Simulation summary

Within PBEsol+SOC, WB2 (R-3m) is found to have a computed band gap of 0.00 eV. In the lab, WB2 (P63/mmc) shows a band gap of 0 eV (metallic, no gap).
Within TM, tetragonal Mo$_{2}$B (remark: doubtful: it includes the strain energy of another functional's geometry) is found to have a formation energy from the elements of -0.38 eV per atom. Measurements on it find a formation enthalpy of -106.8 kJ/mol, or -0.369 eV/atom (tetragonal).
Within r2SCAN, Sr2Sb2O4BrCl (Pm) (1 + 1 superlattice) is found to have a reciprocal of the direction-averaged inverse hole effective mass of 1.215 m_e.
Within HSE06, orthorhombic Ti$_{4}$Cu$_{3}$Ni$_{3}$ (Cmmm, no. 65) (1/1 superlattice) is found to have a computed band gap of 0.00 eV.
Within LDA, cubic Be$_{4}$CoAl (F-43m, no. 216) is found to have a median optical transition energy E$_{med}$ of 2.313 eV.
Within PET-OMat-S (machine-learned potential), monoclinic Mn$_{2}$CoNiSi$_{2}$ (P2$_{1}$/c, no. 14) (2/2 superlattice) is found to have a shear modulus (VRH average) of 82.57 GPa, a polycrystalline Young's modulus (Hill) of 210.5 GPa, a polycrystalline Poisson's ratio ν (Hill average) of 0.275, a polycrystalline longitudinal elastic wave velocity v$_{l}$ of 6.362 km s⁻¹, an aggregate shear-wave velocity V$_{S}$ of 3.547 km s⁻¹ and a θ$_{D}$ from the mean sound velocity of 514.1 K.
monoclinic Mo$_{3}$WTe$_{2}$S$_{2}$Se$_{4}$ (Pm, no. 6) (2/2 superlattice) was studied in MACE-MPA-0+D3(BJ) (machine-learned potential), where its formation energy from the elements equals -0.60 eV per atom.
Within LDA, a nanosheet of InGaSe$_{2}$ is found to have a formation energy from the elements of -0.47 eV per atom.
trigonal V$_{2}$Cr$_{2}$GaSnC$_{2}$ (P-3m1, no. 164) (2/2 superlattice) was studied in PET-OMat-S (machine-learned potential), where its shear modulus (VRH average) equals 80.85 GPa, its polycrystalline Young's modulus (Hill) equals 203.9 GPa, its second-order elastic constant C$_{11}$ equals 256.6 GPa, its second-order elastic constant C$_{12}$ equals 82.56 GPa, its second-order elastic constant C$_{13}$ equals 88.39 GPa and its second-order elastic constant C$_{33}$ equals 247.0 GPa.
tetragonal Ta$_{2}$Zr$_{2}$In$_{2}$AlGa (P4mm, no. 99) (1/1 superlattice) was studied in PET-OMAD-S (machine-learned potential), where its formation energy from the elements equals -0.23 eV per atom.
tetragonal Nb$_{2}$CrRh (P4/mmm, no. 123) was studied in PBEsol, where its formation energy from the elements equals -0.18 eV per atom.
Within PBEsol+U, rhombohedral Zn$_{4}$SeTe$_{3}$ (R3m, no. 160) is found to have a computed band gap of 0.72 eV.
hexagonal SrMg$_{3}$Ag$_{2}$ (P6/mmm, no. 191) was studied in PET-OMat-S (machine-learned potential), where its B$_{0}$ equals 39 GPa.
tetragonal AuAlZn (P4/mmm, no. 123) (4/4 superlattice) was studied in optPBE-vdW, where its average volume per atom equals 18.9 Å3/atom.
Within PBEsol, cubic CdAlPd$_{2}$ (Fm-3m, no. 225) is found to have a N(E) within ~0.4 eV of E$_{F}$ of 0.370 states/eV per atom and a Γ-point frequency of the computational cell's topmost phonon branch of 218.6 1/cm.
Within r2SCAN+rVV10, a nanosheet of FeCl$_{2}$ (180°-twisted bilayer, Cl-on-Cl stacking) is found to have an E$_{vac}$ − E$_{F}$ of 5.42 eV.
Within r2SCAN, monoclinic Hf$_{4}$Mo (C2/m, no. 12) is found to have an average volume per atom of 20.8 Å3/atom.
Within PBEsol, trigonal InSnBi (P3m1, no. 156) is found to have an average volume per atom of 27.8 Å3/atom.
Within r2SCAN, orthorhombic ZrTiSi (Pma2, no. 28) (2/2 superlattice) is found to have a ρ of 5.211 g/cm3, an average nearest-neighbor distance ⟨d$_{NN}$⟩ of 2.685 angstrom, a unit-cell parameter a of 5.399 angstrom, a cell length b of 7.361 angstrom, a unit cell dimension c of 5.362 angstrom and an average distance from Ti to its 5 nearest neighbors of 2.721 angstrom.
A sheet of CaTlSCl was studied in rev-vdW-DF2 (remark: doubtful), where its ionization energy equals 7.16 eV.
Within r2SCAN, tetragonal MgCdAt$_{4}$ (I-4, no. 82) (1/1 superlattice) is found to have a m$_{e}$* of 0.25 m_e.
Co2AlSi2 (P-3m1) was studied in r2SCAN, where its N(E) within ~0.4 eV of E$_{F}$ equals 0.318 states/eV per atom.
rhombohedral TiGaRuIr (R-3m, no. 166) (4/4 superlattice) was studied in SevenNet-l3i5 (machine-learned potential), where its formation energy from the elements equals -0.69 eV per atom.
Within PBEsol, hexagonal BaHOBr (P6$_{3}$mc, no. 186) is found to have a formation energy from the elements of -2.11 eV per atom.
monoclinic Ba$_{2}$CPNBr$_{2}$ (Cm, no. 8) was studied in DD-RSH-CAM, where its median optical transition energy E$_{med}$ equals 8.989 eV.
Within optB88-vdW, tetragonal SrNiPdGaSi (P4/nmm, no. 129) (1/1 superlattice) (remark: doubtful: it includes the strain energy of another functional's geometry) is found to have a formation energy from the elements of -0.66 eV per atom.
Sc3InSe3S3 (R3) (2 + 2 superlattice) was studied in PBEsol, where its m$_{e}$* equals 1.09 m_e.
Within WC, monoclinic Zn$_{2}$InGaP$_{2}$O$_{2}$ (Pm, no. 6) (1/1 superlattice) (remark: doubtful: it includes the strain energy of another functional's geometry) is found to have a formation energy from the elements of -0.73 eV per atom.
Zr3CuAuIn (Pmma) (2 + 2 superlattice) was studied in PBEsol, where its average volume per atom equals 18.9 Å3/atom.
tetragonal CrWNi$_{6}$ (P4/mmm, no. 123) (1/1 superlattice) was studied in GAM, where its formation energy from the elements equals 0.14 eV per atom.
Within r2SCAN, ScTiRuCo (P4mm) is found to have an average volume per atom of 14.9 Å3/atom.
Within BEEF-vdW, a nanosheet of NpO$_{2}$F$_{2}$ (bilayer, 0° twist, O atop F) is found to have an ionization energy of 7.80 eV.